First-principles data

[WC] trigonal ordered Sc0.5Al0.5N (P3m1, No. 156), (11-20) surface, 10.0 Å film: ionization potential = 4.10 eV
[HSE06@PBE] rhombohedral dibismuth tritelluride (R-3m, No. 166), nanosheet, 2 layers: ionization potential = 5.08 eV [experiment: Bi2Te3 (R-3m): ionisation energy = 5.3 eV (photoemission threshold)]
[PBEsol] tetragonal Ta2VC3 (I4/mmm, No. 139), Vac_Ta⁰ defect, 30-atom cell: density of states within about 0.4 eV of the Fermi level = 0.379 states/eV per atom
[PBE+D3(BJ)] VSn2S6 (C2/m), sheet, 2 layers: work function = 5.94 eV
[r2SCAN+D3(BJ)-ATM] orthorhombic MoReS2Te2 (Imm2, No. 44), In_Mo defect, 1 in 4 (remark: doubtful: it includes the strain energy of another functional's geometry): substitution energy = 1.80 eV
[PBEsol] NiAs2 (Fm-3m), (111) surface, 6.7 Å film (remark: doubtful): density of states within about 0.2 eV of the Fermi level = 0.315 states/eV per atom
[HSE06] hexagonal boron nitride (P-6m2, No. 187), nanosheet, 1 layer: theoretical band gap = 5.66 eV [experiment: BN (P-6m2): optical gap = 5.83 eV (film, 1 layer, UV-vis absorption)]
[r2SCAN+D3(BJ)-ATM] monoclinic ordered NbAs0.5P0.5 (Pc, No. 7), (010) surface, 14.3 Å film (remark: doubtful: the gap is so narrow that the bands may be crossed or inverted): theoretical smallest direct gap = 0.169 eV
[LDA] CrB-type nickel monoboride, H_i⁰ defect, 24-atom cell: density of states within about 0.4 eV of the Fermi level = 0.341 states/eV per atom
[MACE-MPA-0 (machine-learned potential)] monoclinic Ba4ZnCd3O4Se4 (Pm, No. 6) (remark: doubtful: the cell and its end members may not have kept one structure): energy of mixing from BaZnOSe and BaCdOSe in the Pm structure = 0.978 meV/atom
[PBEsol] rhombohedral NaBiSn2O6 (R3, No. 146), Sb_Sn defect (site 2 of 2), 1 in 6 (remark: doubtful): substitution energy = 1.34 eV
[PBE+D3] rhombohedral indium(II) selenide, Sn_In defect (site 1 of 2), 1 in 14 (remark: doubtful: it includes the strain energy of another functional's geometry): substitution energy = 0.91 eV
[PBE+D3(BJ)] rhombohedral ordered In0.5Ga0.5S (R3m, No. 160), nanosheet, 4 layers (remark: doubtful): ionization potential = 6.25 eV
[LDA] rock-salt SnAs (Fm-3m): density of states within about 0.4 eV of the Fermi level = 0.354 states/eV per atom
[LAK] bismuth(III) bromide, nanosheet: electron affinity = 4.17 eV
[rVV10] rhombohedral Cd2AsPSe6 (R3, No. 146), nanosheet, 2 layers: cleavage energy = 0.37 J/m²
[PBEsol] rhombohedral InCu3O2 (R-3m, No. 166), V_In⁰ defect, 24-atom cell, from the pure elements: formation energy = 0.85 eV
[PBE] monoclinic ordered Ge0.5Si0.5O2 (P21/c, No. 14), V_O⁰ defect (next to 2 Ge and 1 Si), 36-atom cell, from the pure elements (remark: doubtful: it includes the strain energy of another functional's geometry): formation energy = 4.40 eV
[rev-vdW-DF2] rhombohedral iron tribromide (R-3, No. 148), nanosheet, 1 layer: electron affinity = 6.52 eV
[PBEsol] monoclinic MnNiP2S6 (C2, No. 5), V_S⁰ defect (site 2 of 3), 30-atom cell: net spin moment of the cell = 9 μB, largest spin moment on one atom = 3.967 μB
[HSE06@PBE] Bi5SbTe9 (Cm), sheet, 2 layers: ionization potential = 5.00 eV
[RPBE] wurtzite copper monochloride (P63mc, No. 186): formation energy = -0.39 eV per atom [experiment: CuCl (F-43m): formation enthalpy = -137.2 kJ/mol]
[r²SCAN] C (Fd-3m), (110) surface, 3.8 Å film, hydrogen-capped: ionization potential = 3.93 eV
[LDA] monoclinic WSSe (Cm, No. 8), nanosheet, 1 layer (remark: doubtful: it includes the strain energy of another functional's geometry): formation energy = -0.77 eV per atom